Simulation summary

Compound; Space group; System; measured; Functional; Result
Co3 K5 O8; I-4; transition: Curie; -; PBE force theorem; θCW (magnetic force theorem) -560 K
Ag1 Lu1 Se2; P3m1; -; Ag1 Lu1 Se2 (orthorhombic, AgErSe2 type, P212121): density = 7.64 g/cm³ (X-ray density); DFT-r2SCAN; "D_calc 7.16 g/cm³; cohesive energy per atom 4.40 eV atom⁻¹"
Li1 Lu1 Te2; P-421m; -; -; DFT-HSE06; computed band gap Eg 1.61 eV
As2 Ba1 Mn1; Pmm2; -; -; DFT-r2SCAN; "maximum local magnetic moment 3.96 μB; magnetization 0.00 T; absolute value of the spin polarization at EF 0.0 %; ferromagnetic stabilization energy relative to the lowest competing magnetic order -447 meV per magnetic atom"
tetragonal LaOCl; P4/nmm; -; formation enthalpy = -1028 kJ/mol (powder, 298 K, oxide melt drop solution calorimetry); r2SCAN+D4; formation energy per atom -3.58 eV atom⁻¹
Ba1 O6 Ra2 W1; Fm-3m; -; -; DFT-HSE06; mean atomic volume 17.6 A^3/atom
calcite-type aluminum orthoborate; R-3c; -; -; DFT-PBE; formation energy per atom -2.68 eV atom⁻¹
K1 La1 Te2; P63/mmc; -; -; DFT-PBE; formation energy per atom -1.49 eV atom⁻¹